DFT results

1. WMo7N8 (space group P-6m2), +0.8% biaxial strain in the (0001) plane: DFT (PBE) volume 10.2 Å³ per atom
2. ReCrS6 (space group P4/m), at 20 GPa: PET-OMAD-S (machine-learned potential) volume 16.7 Å³ per atom
3. Al2GaInO6 (space group R3): MACE-MPA-0 (machine-learned potential) volume 10.1 Å³ per atom
4. NaTl-type AlLi: DFT (PBEsol) volume 15.9 Å³ per atom
5. AlGa2P3 (space group P3m1), uniaxially strained by -1.2% along [1-100]: GFN1-xTB (tight binding) volume 22.0 Å³ per atom
6. ordered Ge0.25Si0.75O2 (space group Cmmm): PBE+D3(BJ) volume 8.3 Å³ per atom
7. TiO2 (space group P3221), +0.8% biaxial strain in the (0001) plane: GFN1-xTB (tight binding) volume 17.1 Å³ per atom [measured: unstrained TiO2 (P42/mnm): volume = 10.41 Å³/atom (diffraction)]
8. CuMo2 (space group Fm-3m): DFT (PBE) volume 16.3 Å³ per atom
9. Y4GaN5 (space group R3m): PET-OMat-S (machine-learned potential) volume 17.1 Å³ per atom
10. SiSn (space group Fm-3m): MACE-MPA-0 (machine-learned potential) volume 22.2 Å³ per atom
11. WAsI (space group P-6m2), at 1 GPa: PBE+D3(BJ) volume 20.4 Å³ per atom
12. NiPdTe4 (space group P2/m), -1.5% (001) biaxial strain: vdW-DF-C09 volume 23.1 Å³ per atom
13. sibirskite (CaHBO3): DFT (PBE) volume 11.0 Å³ per atom [measured: volume = 10.61 Å³/atom (diffraction)]
14. Sn2GaAgO6 (space group R3): SevenNet-0 (machine-learned potential) volume 12.3 Å³ per atom
15. ordered Zr0.5Ti0.5O2 (space group I-4m2), +0.8% (001) biaxial strain: rigid-ion Morse (force field) volume 13.0 Å³ per atom
16. V2GaLiO7 (space group C2): PBE+U volume 12.4 Å³ per atom